| Crystal | Space group | System | measured | Functional | Remark | Result |
|---|---|---|---|---|---|---|
| rhombohedral LuScNi₂Sb₂ | R3m | neutral Sc antisite on the Lu site (Sc_Lu), cell size N_atoms = 24 | - | DFT (r2SCAN) | - | computed maximum gap around the Fermi energy 0.312 eV; computed ε(lowest unoccupied) − ε(highest occupied) 0.312 eV |
| monoclinic MgZn₂O₃ | C2 | (1 0 0) surface, film 14.5 angstroms in thickness | - | DFT-PBEsol | - | surface energy γ 1.2 J/m2 |
| rhombohedral TiSi₄C₅ | R3m | Al incorporated on the Si sublattice (Al_Si) (site 2 of 4), 1 in every 16 substituted | - | DFT (r2SCAN) | doubtful | substitutional energy 1.6 eV |
| tetragonal SiSe₂ | I-42d | (1 1 0) surface, film 6.0 angstroms in thickness | - | DFT-PBE | - | ionization potential (IP) 6.1 eV |
| TaNbN2 | Imm2 | (100) surface, 8.8 Å film | - | DFT-PBEsol | - | ⟨dNN⟩ 2.138 Å; separation of the film's two opposite outermost atomic planes 7.186 Å; shortest nearest-neighbor distance 2.032 Å |
| orthorhombic ordered Sc₀.₄In₀.₂Al₀.₄N | Imm2 | - | - | DFT (r2SCAN) | doubtful: it includes the strain energy of another functional's geometry | E_f -1.3 eV/atom |
| Fe2CoNi | Pmmm | - | - | DFT-PBEsol | - | E_f 0.0 eV/atom |
| monoclinic PtNi | C2/m | - | Ni0.5Pt0.5 (alloy, Fm-3m): saturation moment per atom = 0.22 μB (average moment per atom) | SCAN | - | total magnetic moment per atom 0.7 μB/atom |